As1 Au2 P1 Sr2 (P-6m2), Li_i× center, cell size N_atoms = 24; LDA; calculated HOMO-LUMO gap 0.000 eV
monoclinic InVO4 (C2/m), Ir_V center (site 1 of 2), 1/4 substitution; LDA; total spin magnetic moment of the cell 2 μ_B; largest local magnetic moment (spin contribution) 0.981 μ_B
Ca3 Ir2 Si4 (C2/m), Ta_Ca center (8-fold site), 1/9 substitution; r²SCAN+rVV10; energy of substitution 2.12 eV
BSF (Amm2), Br substituting for S, 1 in 8; r²SCAN+D3(BJ); lattice parameter a 3.004 angstrom; b 6.377 angstrom; cell length c 5.402 angstrom; mean dopant–neighbour distance over the 2 closest atoms 2.023 angstrom; atomic volume change ΔΩ/Ω_0 -0.030 %
Cr5 V3 (Im-3m); r2SCAN; lattice parameter a 5.756 angstrom
Ag1 Ba4 Ge1(001) surface (C2/c), d_slab = 6.2 Å; MGGAC; ionization potential 2.52 eV
Na1 Rb1 S2 Zn1(100) surface (C2/c), d_slab = 10.1 Å; LDA; ionization potential 4.90 eV
Bi6 Ca1 La1 (P4/mmm), In_Bi center (next to 8 Bi and 4 Ca), 1/24 substitution; r²SCAN+SOC; D(E) averaged from about 0.4 eV below to about 0.4 eV above E_F 0.579 states/eV per atom
Cu1 Ni5(110) surface (P4/mmm), d_slab = 6.9 Å; PBEsol; calculated E_g 0.00 eV
Ge4Sn (C2/m); r2SCAN; D(E) averaged from about 0.4 eV below to about 0.4 eV above E_F 0.035 states/eV per atom
Cs1 N1 O3 Os1 (Pnma); r2SCAN; lattice parameter a 8.431 angstrom; b 7.275 angstrom; cell length c 8.077 angstrom; vs experiment: a = 8.409, b = 7.242, c = 8.089 Å (diffraction, on the paper's own axes)
Cs2CdGeTe4 (I-42m), (100) surface, 4.5 Å film; HSE06; ionization potential 5.45 eV